{"compound": "IrSr2O4", "space_group": "P4/mmm", "expt.": "IrSr2O4 (I41/acd): volume = 13.89 Å³/atom (diffraction)", "method": "MACE-MPA-0 (machine-learned potential)", "average volume per atom [Å³/atom]": 16.7}
{"compound": "Co5W", "space_group": "Cmmm", "system": "-1.2% biaxial strain in the (001) plane", "method": "DFT (PBEsol)", "longest Co–neighbour distance in the first coordination sphere [Å]": 2.523, "out-of-plane strain ε_⊥ for the (001) orientation [%]": 1.329}
{"compound": "GaCu2CoSc4", "space_group": "R-3m", "system": "-2.4% biaxial strain in the (10-10) plane", "method": "PBEsol+DMFT", "maximum long-time d-shell magnetic moment in the paramagnetic phase [μB]": 0.102, "max. d-shell μ_inst [μB]": 1.419, "mass enhancement factor": 1.043}
{"compound": "C16H6Cl2N4", "space_group": "P2_1/c", "system": "at 4 GPa", "method": "RS-DDH", "calculated E_g [eV]": 2.30}
{"compound": "2H-ScCuO2", "space_group": "P63/mmc", "system": "+1.5% uniaxial strain along [0001]", "method": "DFT (PBEsol)", "energy relative to the unstrained structure [meV per atom]": 2.648, "uniaxial tensile stress (negative in compression) [GPa]": 4.633}
{"compound": "SnCdP2", "space_group": "Amm2", "expt.": "SnCdP2 (I-42d): formation enthalpy = -89.8 kJ/mol", "method": "DFT (r2SCAN)", "E_f [eV/atom]": -0.09}
{"compound": "GaCoGe", "space_group": "Pnma", "system": "-2.25% biaxial strain in the (001) plane", "method": "vdW-DF-cx", "calculated E_g [eV]": 0.00}
{"compound": "GeSb2S4", "space_group": "R-3m", "method": "PET-MAD-S 1.6 (machine-learned potential)", "remark": "doubtful: it includes the strain energy of another functional's geometry", "E_f [eV/atom]": -0.06}
{"compound": "MoTiZrO6", "space_group": "Cm", "method": "hybrid DFT (HSE06)", "highest spin magnetic moment among all atomic sites [μB]": 1.696}
{"compound": "Zr6Ag7F31", "space_group": "R-3", "system": "-0.5% uniaxial strain along [11-20]", "expt.": "unstrained Zr6Ag7F31 (R-3): volume = 12.61 Å³/atom (diffraction)", "method": "DFT (PBEsol)", "average volume per atom [Å³/atom]": 12.4}
{"compound": "In2SnSe", "space_group": "Amm2", "method": "BEEF-vdW", "remark": "doubtful", "N(E) within ~0.4 eV of E_F [states/eV per atom]": 0.312}
{"compound": "InAuNi4", "space_group": "C2/m", "method": "vdW-DF-C09", "N(E) within ~0.2 eV of E_F [states/eV per atom]": 1.321}